First-principles data

Calculations on Ga4N2PSb (R3m) (using the Al4N2PSb cell parameters) with r²SCAN+rVV10 yield a density of states within about 0.2 eV of the Fermi level of 0.167 states/eV per atom. Calculations on In3BP4 (Imm2) (+2.4% biaxial strain in (001), no Poisson relaxation) with r2SCAN yield a mean distance to the nearest neighbour of 2.321 Å, a shortest distance from P to its first shell of neighbours of 1.788 Å and a longest distance from P to its first shell of neighbours of 2.633 Å. Calculations on C14H8Te2 (P21/c) with PBEsol+D3(BJ) yield a mean electron mass of 1.82 electron masses. Calculations on C8O4Te2 (Pnnm) ((001) biaxial strain, ε = +1%) with HSE06+D3 (remark: without LO-TO splitting) yield a top optical phonon of 1900 cm⁻¹. With LDA, we obtain for V3S2Te4 (P3m1) a density of states within about 0.2 eV of the Fermi level of 1.045 states/eV per atom, a spin polarisation near the Fermi level of -5.81 % and a largest spin moment on one atom of 0.515 μB. With HSE06, we obtain for MgIn2O4 (Cmce) a density of 6.117 g/cm³, a mean distance to the nearest neighbour of 2.051 Å, a lattice constant a of 5.660 Å, a lattice constant b of 11.39 Å, a lattice constant c of 5.354 Å and a mean distance from the In site to its 4 nearest neighbours of 2.081 Å. Calculations on Sn5S6Te4 (P3m1) with rev-vdW-DF2 yield a density of states within about 0.4 eV of the Fermi level of 0.410 states/eV per atom. With LDA, we obtain for Sr4Sn3Si (Pmm2) a density of states within about 0.2 eV of the Fermi level of 0.428 states/eV per atom. Calculations on Mo3Rh2Ni (P-6m2) with PET-OMat-S (machine-learned potential) yield a bulk modulus of 226 GPa. With HSE06, we obtain for Cd4GeSiO8 (P2/m) ((010) biaxial strain, ε = +2.4%) a computed band gap of 2.05 eV. With PBEsol, we obtain for Ta2Ru7Co (P3m1) a density of states within about 0.2 eV of the Fermi level of 0.930 states/eV per atom, a spin polarisation near the Fermi level of -3.21 % and a largest spin moment on one atom of 0.798 μB. Calculations on Cu2ZnGeS4 (Ama2) ((001) biaxial strain, ε = -1%) with PBEsol yield a median energy of the optical transitions of 3.805 eV, an energy relative to the unstrained cell of 1.227 meV/atom and a mean in-plane stress, positive in tension of -1.003 GPa. With HSE06, we obtain for Na2Sc2As2O (I4/mmm) (uniaxial strain ε = +2.4% along [001]) (remark: doubtful) a computed band gap of 0.22 eV. Calculations on CuMoFe2Pt4 (P4/mmm) ((001) biaxial strain, ε = +0.75%) with HSE06 yield a computed band gap of 0.00 eV. With r2SCAN, we obtain for Pt3Ir2Co5 (P3m1) ((0001) biaxial strain, ε = +1.5%) a strain normal to the (0001) plane of -1.327 %. Calculations on BaY2N2 (I4/mmm) with PBEsol yield a volume of 21.8 Å³ per atom. With r2SCAN, we obtain for Ca4SbBr5 (C2/m) (uniaxial strain ε = +3% along [010]) a hole mass (harmonic mean over directions) of 0.648 m_e, an energy relative to the unstrained cell of 3.777 meV/atom and a uniaxial stress, positive in tension of 1.196 GPa. With HSE06, we obtain for Fe3Pt12Al (P4/mmm) ((001) biaxial strain, ε = +2.25%) (remark: doubtful) a volume of 14.9 Å³ per atom. Calculations on BeMnSe2 (I-42d) with TASK yield a hole mass (harmonic mean over directions) of 0.651 m_e and a largest spin moment on one atom of 4.413 μB. Calculations on Li2MgSn (F-43m) with MS0 yield an energy of formation of -0.38 eV per atom. When GdTaO4 (C2/c) is measured, the saturation moment per atom is 1.147 μB (powder, saturating magnetisation at 2 K and 9 T). With optB88-vdW+U+SOC, we obtain for M'-GdTaO4 a net moment of 1.16 μB per atom. With r2SCAN, we obtain for FeNi9Zn2 (P4/mmm) a reflectance at 589 nm of 69.76 %, a refractive index at 589 nm of 2.392, an extinction coefficient at 589 nm of 4.487, a refractive index at 193 nm of 1.238 and an extinction coefficient at 193 nm of 1.908. With HSE06, we obtain for Ba3Tb2O5Cl2 (I4/mmm) (+1.2% biaxial strain in the (110) plane) (remark: doubtful: the k-points may have missed a band edge, or a crossing of bands) a computed band gap of 3.59 eV. When CaWO4 (I41/a) is measured, the refractive index is 1.92 (scheelite, at 589 nm, mean index). Calculations on scheelite CaWO4 with evGW@r²SCAN yield an onset of strong absorption (10 per μm) of 7.475 eV, a reflectance at 589 nm of 9.623 %, a refractive index at 589 nm of 1.899, an extinction coefficient at 589 nm of 0.000, a refractive index at 193 nm of 2.266 and an extinction coefficient at 193 nm of 0.000.